Calculated properties

| Crystal | Space group | System | Theory | Remark | Result | experiment |
|---|---|---|---|---|---|---|
| VSc3O4Br4 | #42 | - | r²SCAN+D3(BJ) | - | maximum atom-resolved spin moment 1.643 μB | - |
| CoFeTiSi | #216 | on the lattice of CrFeCoSi | BEEF-vdW | - | magnetic moment 0.25 μB/atom | unstrained CoFeTiSi (F-43m): saturation moment per atom = 0.3108 μB (magnetometry) |
| CuZnBi | F-43m | - | PET-OMat-S (machine-learned potential) | - | polycrystalline longitudinal elastic wave velocity v_l 2.783 km s⁻¹; S-wave velocity of the polycrystalline material 1.132 km s⁻¹; Debye temperature (elastic) 138.5 K | - |
| LaNi2As2 | I4/mmm | - | HSE06 | - | mean atomic volume 16.9 Å^3/atom | - |
| ordered Cd0.6Zn0.4Se0.4Te0.6 | #160 | - | HSE06 | - | heat of formation -0.67 eV/atom | - |
| RhMo2Ti2 | #139 | - | vdW-DF2 | doubtful: it includes the strain energy of another functional's geometry | heat of formation -0.42 eV/atom | - |
| Lu3MgO | #221 | - | r2SCAN | without LO-TO splitting | ω_max(Γ) 367 cm-1 | - |
| CdCsAs | #129 | - | HSE06 | - | calculated VBM–CBM gap 0.84 eV | - |